Calculated properties

Ga4CdZnO8 (F-43m) was studied in DFT-HSE06, where its calculated electronic band gap equals 3.73 eV.
Within PET-MAD-S 1.6 (machine-learned potential), MgGeN2 (R3m) is found to have a min. optical phonon freq. at Γ (imag. as negative) of 172.0 1/cm.
Within DFT-PBEsol, VO2 (P42/mnm) (with the lattice vectors of SnO2) is found to have a mean nearest-neighbour distance of 2.039 angstrom and an average V-site bond length (6 nearest neighbors) of 2.067 angstrom.
SnZr2Ba3O9 (P4/mmm) (external pressure of 4 GPa) was studied in MS2, where its me* equals 0.45 m_0.
Hg4SeTe2S (Pm) (Pm-ordered, unlike-pair fraction 62%) was studied in PBE+D3, where its configurational energy relative to the ordered Pm structure containing 46% unlike pairs equals 8.947 meV per atom.
InTi (P4/mmm) was studied in WC, where its density of states N(E) averaged over approximately EF ± 0.2 eV equals 0.820 states/eV per atom, its Fermi velocity averaged over the Fermi surface equals 3.603 10⁵ m/s, its Voigt–Reuss–Hill shear modulus equals 59.08 GPa, its VRH-averaged elastic modulus E equals 149.8 GPa, its C11 equals 186.3 GPa and its C12 equals 56.83 GPa.
PtCo2RuSi4 (R-3m) was studied in DFT-PBE, where its density of states N(E) averaged over approximately EF ± 0.2 eV equals 0.478 states/eV per atom.
YScAlN3 (P3m1) was studied in DFT-r2SCAN, where its bulk elastic modulus equals 205 GPa.
Within DFT-r2SCAN, LiTaO3 (R-3c) is found to have a volume of 10.6 Å^3/atom. Experimentally, LiTaO3 (R3c) has a volume of 10.56 Å³/atom (diffraction).
Within DFT-PBEsol, Ge11C (P3m1) is found to have a density of states N(E) averaged over approximately EF ± 0.4 eV of 0.094 states/eV per atom.
Ru6Ta5Ti (P2/m) was studied in SCAN, where its density of states N(E) averaged over approximately EF ± 0.4 eV equals 0.551 states/eV per atom.
Within PBE+D3(BJ), In2Ga2AsBi3 (R3m) is found to have a volume of 33.1 Å^3/atom.
Within DFT-PBEsol, Fe2Co3Ga (P4/mmm) (+3% biaxial strain in the (100) plane, other dimensions held) is found to have a magnetic moment of 1.63 μB per atom.
NbHfO4 (P4/mmm) was studied in DFT-PBE, where its crystallographic density Dx equals 8.706 g/cm^3, its mean nearest-neighbour distance equals 2.176 angstrom, its cell parameter a equals 3.573 angstrom, its lattice parameter c equals 5.010 angstrom and its average Nb-site bond length (8 nearest neighbors) equals 2.173 angstrom.
Within PBE+D3(BJ), Ga2SbBi (P4mm) (external pressure of 6 GPa) (remark: doubtful) is found to have a Fermi velocity averaged over the Fermi surface of 7.572 10⁵ m/s.
NbTiO4 (Cmmm) (under uniaxial strain of -2.25% in the [100] direction, other dimensions fixed) was studied in DFT-PBEsol, where its density of states N(E) averaged over approximately EF ± 0.2 eV equals 0.554 states/eV per atom, its strain energy per atom equals 9.445 meV per atom and its uniaxial stress (tension positive) equals -12.58 GPa.
Within MACE-MPA-0 (machine-learned potential), 2H-SiGe is found to have a min. optical phonon freq. at Γ (imag. as negative) of 91.38 1/cm.
NiTiSi4 (R-3m) (under uniaxial strain of -0.5% in the [11-20] direction) was studied in DFT-PBEsol, where its volume equals 14.4 Å^3/atom.
TiZrO4 (P2/c) (-2.4% equibiaxial strain in (001)) was studied in PET-OMat-S (machine-learned potential), where its volume equals 13.0 Å^3/atom.
InBGe (P63/mmc) was studied in PET-OMAD-S (machine-learned potential), where its C44 equals 2.94 GPa and its ν (Hill average) equals 0.355.
Within DFT-r2SCAN, spinel CdAl2O4 (Fd-3m) (remark: doubtful) is found to have a harmonic mean of the directional hole effective masses of 0.786 m_0.
Within DFT-r2SCAN, InScBN3 (P-3m1) is found to have a calculated Eg (direct) of 1.310 eV.
HfSrO3 (P4/mbm) was studied in SCAN (remark: doubtful: it includes the strain energy of another functional's geometry), where its E_form equals -3.74 eV atom⁻¹. As measured, HfSrO3 (monoclinic) has a formation enthalpy of -1827 kJ/mol.
Within DFT-PBE, La2O2Se (P-3m1) is found to have a volume of 21.1 Å^3/atom. Measurements on it find a volume of 20.44 Å³/atom (diffraction).
Cu3LaBa2O7 (Pmmm) (+2% equibiaxial strain in (001)) was studied in LDA+U, where its density of states N(E) averaged over approximately EF ± 0.4 eV equals 0.432 states/eV per atom.
Within MACE-MPA-0 (machine-learned potential), In3GaCdZnO8 (R3m) is found to have a C44 of 44.57 GPa, a ν (Hill average) of 0.335, a polycrystalline longitudinal sound velocity of 5.539 km s⁻¹, a speed of sound (shear waves, polycrystal) of 2.761 km s⁻¹ and an elastic-constant Debye temperature TD of 390.0 K.
Within DFT-PBEsol, AlGa3O6 (Cm) (under uniaxial strain of +2% in the [001] direction, other dimensions fixed) is found to have a strain energy per atom of 3.955 meV per atom and a uniaxial stress (tension positive) of 6.546 GPa.
dhcp Al (+3% equibiaxial strain in (0001)) was studied in DFT-PBEsol, where its min. optical phonon freq. at Γ (imag. as negative) equals 92.45 1/cm.
Within GFN1-xTB (tight binding), Ga3AlPAs3 (Amm2) (-1.6% uniaxial strain along [010]) is found to have a strain energy per atom of 1.572 meV per atom and a uniaxial stress (tension positive) of -1.448 GPa.
WTiO5 (Pm) was studied in PET-OMat-S (machine-learned potential), where its min. optical phonon freq. at Γ (imag. as negative) equals -360.2 1/cm.
Within PET-OMAD-S (machine-learned potential), ZnMgO2 (P3m1) (under uniaxial strain of -1.5% in the [1-100] direction) is found to have a strain energy per atom of 0.949 meV per atom and a uniaxial stress (tension positive) of -1.681 GPa.
Within GFN1-xTB (tight binding), AlB3As2P2 (Pmm2) is found to have a min. optical phonon freq. at Γ (imag. as negative) of -317.3 1/cm.